Computed values

ZrSi2O6 [C222] / r²SCAN (remark: doubtful) / m_h* (harmonic average over directions) 1.915 mₑ
B2 CuPd, under 12 GPa pressure / WC (remark: doubtful) / density of electronic states g(E) within roughly 0.2 eV on either side of the Fermi level 0.665 states/eV per atom
CNZr2 [#15] / PBE / theoretical band-gap energy 0.0 eV
CdMnCl4, sheet, +3.6% biaxial strain in its plane / HSE06 / CBM depth below vacuum 3.4 eV
CsCl-type BrRb / r²SCAN / average volume per atom 35 A^3/atom [experimental value: BrRb (Fm-3m): volume = 40.65 Å³/atom (diffraction)]
ordered Sn0.75Ge0.25 [#15] / GFN1-xTB (tight binding) / average volume per atom 21 A^3/atom
C6PbSi5 [#156] / r²SCAN / average volume per atom 12 A^3/atom
Cu2GaInO4 [#12] / r²SCAN / formation enthalpy -1.4 eV/atom
GaSnTe2 [#123] / LAK / average volume per atom 32 A^3/atom
GaAl2N3 [P3m1], -0.75% biaxial strain in the (10-10) plane / PBE+D3(BJ) (remark: doubtful) / m_h* (harmonic average over directions) 0.581 mₑ
dyscrasite (Ag3Sb) [#25], uniaxial strain ∥ [001]: +2%, transverse dimensions constant / optB88-vdW / density of electronic states g(E) within roughly 0.2 eV on either side of the Fermi level 0.322 states/eV per atom / mean carrier speed at the Fermi energy 8.673 10⁵ m/s / energy relative to the unstrained structure 2.328 meV atom⁻¹ / uniaxial stress (tension positive) 1.518 GPa
AsGaInSb [#160] / PBE / average volume per atom 30 A^3/atom
CdGe2SiTe5 [P3m1], -0.8% biaxial strain in the (0001) plane / rev-vdW-DF2 / density of electronic states g(E) within roughly 0.2 eV on either side of the Fermi level 0.581 states/eV per atom / ⟨σ_∥⟩ (tension positive) -0.262 GPa
BaHfZn2 [#123], +1% [110] uniaxial strain / PBE / density of electronic states g(E) within roughly 0.2 eV on either side of the Fermi level 0.637 states/eV per atom / mean carrier speed at the Fermi energy 4.102 10⁵ m/s / energy relative to the unstrained structure 0.866 meV atom⁻¹ / uniaxial stress (tension positive) 0.925 GPa
ordered InTe0.5Se0.5 [#160] / PBE+D3(BJ) / K_0 25 GPa
Si4Ta3Zr [#47] / r²SCAN / average volume per atom 16 A^3/atom
TaNbP2 [Imm2], +0.5% uniaxial strain along [100] / PBEsol / energy relative to the unstrained structure 0.284 meV atom⁻¹ / uniaxial stress (tension positive) 1.041 GPa
cubic perovskite KSnI3 [Pm-3m] / MACE-MPA-0 (machine-learned potential) / average volume per atom 49 A^3/atom
Cu2Zn3O5 [R3m] / MACE-MPA-0 (machine-learned potential) / average volume per atom 12 A^3/atom
Ta [#229] / PBEsol / density of electronic states g(E) within roughly 0.2 eV on either side of the Fermi level 1.358 states/eV per atom / mean carrier speed at the Fermi energy 5.868 10⁵ m/s
ordered AlP0.6As0.4 [#160] / PET-OMat-S (machine-learned potential) / K_0 75 GPa
MgO8W2Zn [#3], -1% biaxial strain parallel to (001) / PBE (remark: doubtful) / m_h* (harmonic average over directions) 2.302 mₑ
C2Hf4N3Ta [#166] / PBEsol / density of electronic states g(E) within roughly 0.2 eV on either side of the Fermi level 0.283 states/eV per atom
Cu4Nb2TaTi [#99], under 4 GPa pressure / r²SCAN / volumetric strain -2.225 %
hexagonal B2Ta / PET-OMat-S (machine-learned potential) / lowest zone-center optical phonon frequency (negative if imaginary) 394.5 cm⁻¹
chalcopyrite As2SiZn [#122], -2% biaxial strain parallel to (001) / PBEsol (remark: doubtful) / static ε_r 14
Hf2N2O [#36] / HSE06@PBE / theoretical band-gap energy 4.4 eV
HgZn5STe5 [P3m1] / r²SCAN / ρ 5.895 g/cm^3 / average nearest-neighbor distance 2.591 Å / a-axis length 4.285 Å / unit-cell parameter c 21.21 Å / mean bond length between the Hg site and its 4 nearest neighbours 2.780 Å
Co2Ir [#12] / PBE / formation enthalpy 0.0 eV/atom
MgS [#156], +2% biaxial strain parallel to (0001) / PBEsol+D3(BJ) / average volume per atom 23 A^3/atom [experimental value: unstrained MgS (Fm-3m): volume = 17.61 Å³/atom (diffraction)]
PtNi6 [C2/m], no spin / r²SCAN (remark: doubtful: it includes the strain energy of another functional's geometry) / E − E(FM start) 111.9 meV per Ni atom
hexagonal NW [#187], -0.5% biaxial strain parallel to (11-20) / PBEsol / strain perpendicular to the (11-20) plane 0.376 %